Crystal & Space group & Case & Theory & Remark & Result & experiment \\
\hline
V$_2$C & No. 164 & - & PBEsol & doubtful & Drude plasma energy (mean over directions) 2.391 eV; Drude plasma energy (in the basal plane) 2.384 eV; Drude plasma energy (along c) 2.407 eV; resistivity times mean free path, ρλ (mean over directions) 24.95 10⁻¹⁶ Ω m²; resistivity times mean free path, ρλ (along c) 23.91 10⁻¹⁶ Ω m² & - \\
MgRu & No. 187 & - & PBEsol & - & Drude plasma energy (mean over directions) 5.622 eV; Drude plasma energy (in the basal plane) 5.906 eV; Drude plasma energy (along c) 5.008 eV; resistivity times mean free path, ρλ (mean over directions) 7.390 10⁻¹⁶ Ω m²; resistivity times mean free path, ρλ (in the basal plane) 6.621 10⁻¹⁶ Ω m²; resistivity times mean free path, ρλ (along c) 9.627 10⁻¹⁶ Ω m² & - \\
LiGaAs & P63/mmc & - & PBEsol & - & Drude plasma energy (mean over directions) 5.847 eV; Drude plasma energy (in the basal plane) 4.848 eV; Drude plasma energy (along c) 7.453 eV; resistivity times mean free path, ρλ (mean over directions) 14.88 10⁻¹⁶ Ω m²; resistivity times mean free path, ρλ (in the basal plane) 19.14 10⁻¹⁶ Ω m²; resistivity times mean free path, ρλ (along c) 10.29 10⁻¹⁶ Ω m² & - \\
PtTe & No. 194 & - & PBEsol & - & Drude plasma energy (mean over directions) 7.202 eV; Drude plasma energy (in the basal plane) 6.479 eV; Drude plasma energy (along c) 8.463 eV; resistivity times mean free path, ρλ (mean over directions) 8.246 10⁻¹⁶ Ω m²; resistivity times mean free path, ρλ (in the basal plane) 10.56 10⁻¹⁶ Ω m²; resistivity times mean free path, ρλ (along c) 5.730 10⁻¹⁶ Ω m² & - \\
Ga$_3$Ta & No. 139 & - & PBEsol & doubtful & Drude plasma energy (mean over directions) 2.603 eV; Drude plasma energy (in the basal plane) 2.582 eV; Drude plasma energy (along c) 2.644 eV & - \\
ZrOs & Pm-3m & - & AM05 & - & Drude plasma energy (mean over directions) 5.185 eV; resistivity times mean free path, ρλ (mean over directions) 16.84 10⁻¹⁶ Ω m²; Poisson's ratio (Hill average) 0.296; longitudinal speed of sound in a polycrystal 5.208 km/s; transverse speed of sound in a polycrystal 2.803 km/s; elastic Debye temperature 361.9 K & - \\
InMg$_3$C & No. 221 & - & PBEsol & - & Drude plasma energy (mean over directions) 5.807 eV; resistivity times mean free path, ρλ (mean over directions) 12.81 10⁻¹⁶ Ω m²; Poisson's ratio (Hill average) 0.234; longitudinal speed of sound in a polycrystal 5.694 km/s; transverse speed of sound in a polycrystal 3.354 km/s; elastic Debye temperature 424.7 K & - \\
CsCl-type CuPd & - & - & PBEsol & - & Drude plasma energy (mean over directions) 5.972 eV; resistivity times mean free path, ρλ (mean over directions) 8.552 10⁻¹⁶ Ω m²; Poisson's ratio (Hill average) 0.368 & - \\
SrCd & Pm-3m & +1.12% shear strain between [001] and [110] & r²SCAN & doubtful: the differences between the cells may be largely numerical noise or rounding & Drude plasma energy (mean over directions) 5.166 eV; resistivity times mean free path, ρλ (mean over directions) 13.82 10⁻¹⁶ Ω m² & - \\
AuScGe & No. 186 & (0001)-plane biaxial strain: -4.5%, cell clamped out of plane & PBEsol & - & Drude plasma energy (mean over directions) 1.520 eV; Drude plasma energy (in the basal plane) 1.639 eV; Drude plasma energy (along c) 1.250 eV; resistivity times mean free path, ρλ (mean over directions) 63.80 10⁻¹⁶ Ω m²; resistivity times mean free path, ρλ (in the basal plane) 73.67 10⁻¹⁶ Ω m²; resistivity times mean free path, ρλ (along c) 50.31 10⁻¹⁶ Ω m² & - \\
PtCoO2 & R-3m & +4.5% biaxial strain in the (0001) plane & PBEsol & - & Drude plasma energy (mean over directions) 4.487 eV; Drude plasma energy (in the basal plane) 5.495 eV; resistivity times mean free path, ρλ (in the basal plane) 15.28 10⁻¹⁶ Ω m²; energy relative to the unstrained cell 51.76 meV/atom; mean in-plane stress, positive in tension 16.76 GPa & - \\
Re & Fm-3m & - & rVV10 & - & Drude plasma energy (mean over directions) 9.088 eV; resistivity times mean free path, ρλ (mean over directions) 4.760 10⁻¹⁶ Ω m²; Poisson's ratio (Hill average) 0.283; longitudinal speed of sound in a polycrystal 5.414 km/s; transverse speed of sound in a polycrystal 2.980 km/s; elastic Debye temperature 397.3 K & Re (P63/mmc): longitudinal speed of sound = 5.3 km/s (polycrystal), transverse speed of sound = 2.89 km/s (polycrystal); Re (hcp, P63/mmc): Poisson's ratio = 0.26; Re (phase not stated): Debye temperature = 430 K (calorimetric, from low-temperature heat capacity) \\